## Hf2SnSb3 in P-4m2
PET-OMAD-S (machine-learned potential) results
C44: 46.58 GPa
Poisson's ratio νH in the Hill approximation: 0.264
speed of sound (longitudinal, polycrystalline): 3.998 km/s
polycrystalline transverse sound velocity: 2.264 km/s
elastic Debye temperature θD: 262.7 K

## NaAlSi in P4/nmm, no. 129
PET-OMAD-S (machine-learned potential) results
C44: 20.11 GPa
Poisson's ratio νH in the Hill approximation: 0.264
speed of sound (longitudinal, polycrystalline): 5.655 km/s
polycrystalline transverse sound velocity: 3.202 km/s
elastic Debye temperature θD: 387.1 K
measured: Debye temperature = 385 K (tetragonal anti-PbFCl type, calorimetric, low-temperature heat capacity)

## CaPbSSe in R3m, no. 160
PET-OMAD-S (machine-learned potential) results
C44: 41.65 GPa
Poisson's ratio νH in the Hill approximation: 0.267
speed of sound (longitudinal, polycrystalline): 3.904 km/s
polycrystalline transverse sound velocity: 2.200 km/s
elastic Debye temperature θD: 247.0 K

## YRu2GaSi in I4mm, no. 107
MACE-MPA-0 (machine-learned potential) results
C44: 41.93 GPa
Poisson's ratio νH in the Hill approximation: 0.296
speed of sound (longitudinal, polycrystalline): 4.950 km/s
polycrystalline transverse sound velocity: 2.662 km/s
elastic Debye temperature θD: 339.5 K

## AuSbAs in P3m1
PET-OMAD-S (machine-learned potential) results
C44: 67.10 GPa
Poisson's ratio νH in the Hill approximation: 0.321
speed of sound (longitudinal, polycrystalline): 3.683 km/s
polycrystalline transverse sound velocity: 1.890 km/s
elastic Debye temperature θD: 226.6 K

## Sn4GeSi3 in R3m
SevenNet-l3i5 (machine-learned potential) results
C44: 13.02 GPa
Poisson's ratio νH in the Hill approximation: 0.373
theoretical Vickers hardness (Hv, empirical model): 2.429 GPa
speed of sound (longitudinal, polycrystalline): 4.111 km/s
polycrystalline transverse sound velocity: 1.849 km/s
elastic Debye temperature θD: 204.8 K

## BaHSI in P6_3mc, no. 186
PET-OMAD-S (machine-learned potential) results
C44: 7.11 GPa
Poisson's ratio νH in the Hill approximation: 0.319
speed of sound (longitudinal, polycrystalline): 2.698 km/s
polycrystalline transverse sound velocity: 1.392 km/s
elastic Debye temperature θD: 145.4 K

## Li2BaCaAs2 in P-3m1, no. 164
PET-OMat-S (machine-learned potential) results
C44: 31.34 GPa
Poisson's ratio νH in the Hill approximation: 0.206
speed of sound (longitudinal, polycrystalline): 4.489 km/s
polycrystalline transverse sound velocity: 2.730 km/s
elastic Debye temperature θD: 311.6 K

## Rh3PtGa2 in P-3m1, no. 164
PET-OMat-S (machine-learned potential) results
C44: 54.86 GPa
Poisson's ratio νH in the Hill approximation: 0.411
speed of sound (longitudinal, polycrystalline): 4.434 km/s
polycrystalline transverse sound velocity: 1.726 km/s
elastic Debye temperature θD: 238.9 K

## NbCu3 in P4/mmm, no. 123
PET-OMAD-S (machine-learned potential) results
C44: 99.58 GPa
Poisson's ratio νH in the Hill approximation: 0.342
speed of sound (longitudinal, polycrystalline): 4.938 km/s
polycrystalline transverse sound velocity: 2.421 km/s
elastic Debye temperature θD: 344.5 K

## SrMgAu2Sn2 in P-3m1, no. 164
SevenNet-0 (machine-learned potential) results
C44: 9.24 GPa
Poisson's ratio νH in the Hill approximation: 0.400
speed of sound (longitudinal, polycrystalline): 2.807 km/s
polycrystalline transverse sound velocity: 1.144 km/s
elastic Debye temperature θD: 132.2 K

## Sc6Ag4AlIn in I4/mmm, no. 139
PET-OMat-S (machine-learned potential) results
C44: 50.64 GPa
Poisson's ratio νH in the Hill approximation: 0.333
speed of sound (longitudinal, polycrystalline): 4.500 km/s
polycrystalline transverse sound velocity: 2.254 km/s
elastic Debye temperature θD: 274.4 K

## Cs2SnCl4I2 in I4/mmm, no. 139
PET-OMat-S+D3(BJ) (machine-learned potential) results
C44: 6.94 GPa
ω_max(Γ) of the simulation cell: 267.4 cm^-1
Poisson's ratio νH in the Hill approximation: 0.274
speed of sound (longitudinal, polycrystalline): 2.307 km/s
polycrystalline transverse sound velocity: 1.288 km/s
elastic Debye temperature θD: 129.5 K

## BeMg2Zn2Te5 in R3m, no. 160
PET-OMat-S (machine-learned potential) results
C44: 14.56 GPa
Poisson's ratio νH in the Hill approximation: 0.306
speed of sound (longitudinal, polycrystalline): 3.721 km/s
polycrystalline transverse sound velocity: 1.966 km/s
elastic Debye temperature θD: 210.4 K

## MgAuZn2 in I-4m2, no. 119
PET-OMat-S (machine-learned potential) results
C44: 28.41 GPa
Poisson's ratio νH in the Hill approximation: 0.387
speed of sound (longitudinal, polycrystalline): 3.441 km/s
polycrystalline transverse sound velocity: 1.479 km/s
elastic Debye temperature θD: 195.3 K

## TlNbO3 in R3m
PBEsol results
C44: 16.89 GPa

## AlBAsSb in R3m
SevenNet-0 (machine-learned potential) results
remark: doubtful: it relaxed to a cell whose proportions differ from the given one's by over 8%
C44: 21.69 GPa
Poisson's ratio νH in the Hill approximation: 0.385
theoretical Vickers hardness (Hv, empirical model): 2.638 GPa
speed of sound (longitudinal, polycrystalline): 4.406 km/s
polycrystalline transverse sound velocity: 1.903 km/s
elastic Debye temperature θD: 235.1 K

## SrHfAs2O8 in P-3m1, no. 164
PET-OMat-S (machine-learned potential) results
C44: 35.96 GPa
Poisson's ratio νH in the Hill approximation: 0.279
speed of sound (longitudinal, polycrystalline): 4.788 km/s
polycrystalline transverse sound velocity: 2.652 km/s
elastic Debye temperature θD: 351.0 K

## ZrTi4VN6 in R3, no. 146
PET-OMat-S (machine-learned potential) results
C44: 73.21 GPa
Poisson's ratio νH in the Hill approximation: 0.295
speed of sound (longitudinal, polycrystalline): 8.346 km/s
polycrystalline transverse sound velocity: 4.497 km/s
elastic Debye temperature θD: 696.6 K

## Ti4SeS in P-6m2, no. 187
PBEsol results
C44: 96.76 GPa
intraband plasma frequency ωp (isotropic average): 1.571 eV
intraband plasma energy for polarisation parallel to the basal plane: 1.870 eV
unscreened plasma frequency along c: 0.645 eV
direction-averaged ρλ: 37.73 10⁻¹⁶ Ω m²
resistivity–mean free path product in the basal plane: 26.86 10⁻¹⁶ Ω m²

## ZnHg3S3Se in R3m, no. 160
PET-OMAD-S (machine-learned potential) results
C44: 14.50 GPa
Poisson's ratio νH in the Hill approximation: 0.371
speed of sound (longitudinal, polycrystalline): 3.348 km/s
polycrystalline transverse sound velocity: 1.518 km/s
elastic Debye temperature θD: 175.4 K

## RuZn2Al6 in P-62m, no. 189
PET-OMat-S (machine-learned potential) results
C44: 17.36 GPa
Poisson's ratio νH in the Hill approximation: 0.342
speed of sound (longitudinal, polycrystalline): 5.444 km/s
polycrystalline transverse sound velocity: 2.666 km/s
elastic Debye temperature θD: 356.6 K

## PtNiCu2 in P4/mmm, no. 123
EAM (force field) results
C44: 87.36 GPa
Poisson's ratio νH in the Hill approximation: 0.352
speed of sound (longitudinal, polycrystalline): 4.375 km/s
polycrystalline transverse sound velocity: 2.088 km/s
elastic Debye temperature θD: 308.0 K

## Ti4GeSiC2 in P-6m2, no. 187
PET-OMat-S (machine-learned potential) results
C44: 127.1 GPa
Poisson's ratio νH in the Hill approximation: 0.217
speed of sound (longitudinal, polycrystalline): 7.896 km/s
polycrystalline transverse sound velocity: 4.745 km/s
elastic Debye temperature θD: 661.0 K

## CdHg4Se2Te3 in I-4m2, no. 119
PBEsol results
C44: 18.83 GPa
Poisson's ratio νH in the Hill approximation: 0.364
speed of sound (longitudinal, polycrystalline): 2.894 km/s
polycrystalline transverse sound velocity: 1.340 km/s
elastic Debye temperature θD: 141.3 K

## In4P3Sb in R3m, no. 160
PET-OMat-S (machine-learned potential) results
C44: 15.87 GPa
Poisson's ratio νH in the Hill approximation: 0.309
theoretical Vickers hardness (Hv, empirical model): 3.274 GPa
speed of sound (longitudinal, polycrystalline): 4.018 km/s
polycrystalline transverse sound velocity: 2.112 km/s
elastic Debye temperature θD: 229.4 K

## CrCu4In in F-43m, no. 216
PBEsol results
C44: 63.66 GPa
max. atomic spin moment ms: 3.531 μB
Poisson's ratio νH in the Hill approximation: 0.324
speed of sound (longitudinal, polycrystalline): 4.842 km/s
polycrystalline transverse sound velocity: 2.469 km/s
elastic Debye temperature θD: 346.8 K

## Sc3CoAu2 in P4/mmm, no. 123
SevenNet-0 (machine-learned potential) results
C44: 23.60 GPa
Poisson's ratio νH in the Hill approximation: 0.419
speed of sound (longitudinal, polycrystalline): 3.808 km/s
polycrystalline transverse sound velocity: 1.424 km/s
elastic Debye temperature θD: 183.0 K

## MgRh2CuB in P4/mmm, no. 123
PBEsol results
C44: 40.17 GPa
intraband plasma frequency ωp (isotropic average): 2.292 eV
intraband plasma energy for polarisation parallel to the basal plane: 2.262 eV
unscreened plasma frequency along c: 2.351 eV
direction-averaged ρλ: 54.47 10⁻¹⁶ Ω m²
resistivity–mean free path product in the basal plane: 58.88 10⁻¹⁶ Ω m²

## TaNb4 in I4/mmm, no. 139
PET-OMAD-S (machine-learned potential) results
C44: 16.31 GPa
Poisson's ratio νH in the Hill approximation: 0.433
speed of sound (longitudinal, polycrystalline): 4.164 km/s
polycrystalline transverse sound velocity: 1.432 km/s
elastic Debye temperature θD: 186.5 K
measured: Nb0.8Ta0.2 (alloy, Im-3m): Debye temperature = 257 K (calorimetric, low-temperature specific heat)

## GaAlPBi in P-4m2, no. 115
PET-OMAD-S (machine-learned potential) results
C44: 31.50 GPa
Poisson's ratio νH in the Hill approximation: 0.318
speed of sound (longitudinal, polycrystalline): 3.995 km/s
polycrystalline transverse sound velocity: 2.065 km/s
elastic Debye temperature θD: 234.2 K

## Al4NPSbAs in I-4, no. 82
PET-OMat-S (machine-learned potential) results
C44: 60.08 GPa
Poisson's ratio νH in the Hill approximation: 0.274
speed of sound (longitudinal, polycrystalline): 6.264 km/s
polycrystalline transverse sound velocity: 3.496 km/s
elastic Debye temperature θD: 427.9 K